[DD-r²SCANH] MgZn3S4 in Amm2: calculated band gap = 4.2 eV; vs measured: Zn0.75Mg0.25S (alloy, P63mc): band gap 3.95 eV (film, 300 K, optical transmission)
[rev-vdW-DF2] Au2CaGeSe2Te2 in C2, on the lattice of Au2CaSiSe2Te2: calculated band gap = 0.0 eV
[MACE-MPA-0 (machine-learned potential)] orthorhombic Ti8Pb3Ge in Imm2: heat of formation = -0.2 eV per atom
[r2SCAN] monoclinic AsNO in Cc: highest Gamma-point phonon wavenumber of the calculated cell = 1018 cm^-1
[LDA] rhombohedral Cd4ZnSTe4 in R3m, -0.5% biaxial strain in the (11-20) plane: calculated band gap = 0.3 eV
[r2SCAN] Sc3AlGeO8 in Cm: average distance d_avg from Sc to the 4 nearest atoms = 2.027 Å
[PBEsol] Ag2Sb in C2/c: lowest zone-centre optic mode frequency (negative when imaginary) = 31.13 cm^-1, electron-phonon coupling constant λ = 1.128, electron MFP at 300 K = 3.248 nm
[LDA] rhombohedral Sb2S2Se in R-3m, -2.25% biaxial strain in the (0001) plane (remark: doubtful: it relaxed to a cell whose proportions differ from the given one's by over 8%): lowest zone-centre optic mode frequency (negative when imaginary) = 66.16 cm^-1
[PET-OMAD-S (machine-learned potential)] orthorhombic Ga3BNP3 in Amm2: average volume per atom = 15 Å3/atom
[r2SCAN] AlBN2 in P-4m2, at 10 GPa: lowest zone-centre optic mode frequency (negative when imaginary) = 448.2 cm^-1, directionally averaged lattice thermal conductivity κL at 300 K = 149.3 W/m-K, basal-plane (⊥ c) lattice thermal conductivity at T = 300 K = 159.8 W/m-K, lattice thermal conductivity parallel to c (300 K) = 128.2 W/m-K, mean phonon thermal conductivity κph at 300 K, excluding phonon-isotope scattering = 153.6 W/m-K
[r²SCAN+D3(BJ)-ATM] trigonal CaAl2SiGeO8 in P3: average volume per atom = 13 Å3/atom
[MACE-MPA-0 (machine-learned potential)] cubic HfFe4Pd in F-43m, +4.5% shear strain between [110] and [001] (remark: without LO-TO splitting): ω_max(Γ) = 254 cm^-1